First-principles data

| crystal | space group | case | theory | remark | result | experiment |
|---|---|---|---|---|---|---|
| GaSe | - | 2D slab | DFT (PBE) | - | average in-plane Young's modulus of the sheet 66.10 N/m | - |
| ordered Ta0.2Nb0.8C | C2/m | ε_[010] = -1.5%, uniaxial | PET-OMAD-S (machine-learned potential) | - | volume per atom 10.9 Å³ per atom | - |
| ordered Ge0.7Si0.3 | R3m | ε_[0001] = +1.5%, uniaxial | GFN1-xTB (tight binding) | - | energy difference ΔE with respect to the unstrained lattice 1.840 meV/atom; uniaxial stress σ (positive in tension) 1.638 GPa | - |
| MgZn2S2Se | P3m1 | (0001) biaxial strain, ε = +3% | HSE06@PBE | - | computed bandgap 2.51 eV | - |
| PbSnO3 | Amm2 | - | RPBE | doubtful: it includes the strain energy of another functional's geometry | formation energy from the elements -1.16 eV/atom | - |
| Y3ScAl2N6 | Pmmm | - | PET-MAD-S 1.6 (machine-learned potential) | - | formation energy from the elements -1.51 eV/atom | - |
| PbSi5Ge6 | P3m1 | - | DFT (PBEsol) | - | mean density of states in a window of roughly ±0.4 eV centred on EF 0.138 states/eV per atom | - |
| HfTa2WC4 | R3m | (0001) biaxial strain, ε = -2% | r2SCAN meta-GGA | - | mean density of states in a window of roughly ±0.4 eV centred on EF 0.285 states/eV per atom; energy difference ΔE with respect to the unstrained lattice 19.12 meV/atom; avg. in-plane stress (+ = tension) -13.82 GPa | - |
| TaVO5 | I4mm | - | DFT-LDA | doubtful: it includes the strain energy of another functional's geometry | formation energy from the elements -2.66 eV/atom | - |
| HfZr2TiO8 | I-42m | ε_[001] = +1.6%, uniaxial | r2SCAN meta-GGA | - | direction-averaged hole mass mh (harmonic mean) 1.742 mₑ | - |
| Ba2TaIrO6 | P4/mmm | +4.5% biaxial strain in (001), no Poisson relaxation | r2SCAN meta-GGA | - | average nearest-neighbor distance 2.210 Å; minimum first-shell distance around Ta 1.935 Å; longest center-to-vertex distance in the Ta coordination polyhedron 2.147 Å | - |
| Pt2MnGa | Fm-3m | - | DFT (PBE) | - | lowest zone-center optical phonon frequency (negative if imaginary) 73.02 cm-1 | - |
| NaCl-type CuI | - | - | PBE+D2 | - | formation energy from the elements -0.14 eV/atom | CuI (F-43m): formation enthalpy -68.2 kJ/mol (298 K) |
| Cu3Au-type ScIr3 | - | - | DFT (PBE) | - | mean density of states in a window of roughly ±0.2 eV centred on EF 1.056 states/eV per atom; mean Fermi speed 3.976 10⁵ m/s; isotropically averaged Drude plasma energy 6.303 eV; ρ0λ averaged over transport directions 6.246 10⁻¹⁶ Ω m² | - |
| Li2TaAsO6 | R3 | - | MACE-MPA-0 (machine-learned potential) | - | bulk elastic modulus 147 GPa | - |
| MgCdZn2S4 | Pm | +3% biaxial strain in (001), no Poisson relaxation | GLLB-SC | - | computed minimum direct energy gap 3.202 eV | - |
| In3B5N8 | P3m1 | - | PBE+D3(BJ) | - | mean density of states in a window of roughly ±0.4 eV centred on EF 0.253 states/eV per atom | - |
| antifluorite Li2Te | Fm-3m | - | PBEsol+D3(BJ) | - | volume per atom 21.2 Å³ per atom | volume 22.93 Å³/atom (diffraction) |
| ordered Sc0.5In0.5N | Pmn21 | ε_[001] = +0.8%, uniaxial | DFT (PBEsol) | - | lowest zone-center optical phonon frequency (negative if imaginary) 95.89 cm-1; average ε∞ 6.988; n∞ (orientational average) 2.643 | - |
| TiSiO4 | P2 | ε_[010] = -3.6%, uniaxial | DFT (PBEsol) | doubtful | direction-averaged hole mass mh (harmonic mean) 2.156 mₑ | - |
| RuCS | Pmn21 | (100) biaxial strain, ε = -3.6% | PET-MAD-S 1.6 (machine-learned potential) | - | volume per atom 11.2 Å³ per atom | - |
| Ga3B2N5 | I-4m2 | - | TPSS | - | direction-averaged hole mass mh (harmonic mean) 0.496 mₑ | - |
| LaO2 | Fm-3m | at 4 GPa | DFT (PBEsol) | - | volume per atom 14.8 Å³ per atom | - |
| LaTiNO2 | I212121 | - | MACE-MPA-0 (machine-learned potential) | - | formation energy from the elements -2.83 eV/atom | - |
| Ba2TiSnO6 | P4/mmm | +2.4% uniaxial strain along [001], other dimensions held | DFT (PBE) | - | average nearest-neighbor distance 2.208 Å; minimum first-shell distance around O 2.012 Å; longest center-to-vertex distance in the O coordination polyhedron 2.177 Å | - |
| PbSrTi2O6 | P4mm | lattice fixed to that of BaSrTi2O6 | revPBE | doubtful | direction-averaged hole mass mh (harmonic mean) 1.558 mₑ | - |
| hexagonal BN | - | - | rev-vdW-DF2 | - | volume per atom 9.0 Å³ per atom | volume 9.04 Å³/atom (diffraction) |
| NiCoCu4Al6 | P2/m | - | DFT-LDA | - | computed bandgap 0.00 eV | - |
| CrOsO6 | P4/mbm | +1% biaxial strain in the (001) plane | PET-OMat-S (machine-learned potential) | - | volume per atom 13.1 Å³ per atom | - |
| PdMg2 | Fm-3m | - | rev-vdW-DF2 | - | mean density of states in a window of roughly ±0.2 eV centred on EF 0.323 states/eV per atom; mean Fermi speed 10.10 10⁵ m/s | - |
| HfZrN2F2 | P-4m2 | ε_[110] = +3%, uniaxial | DFT (PBE) | - | computed bandgap 3.15 eV | - |
| K4OI2 | I4/mmm | -1% biaxial strain in the (100) plane | PET-OMat-S+D3(BJ) (machine-learned potential) | - | energy difference ΔE with respect to the unstrained lattice 0.831 meV/atom; avg. in-plane stress (+ = tension) -0.406 GPa | - |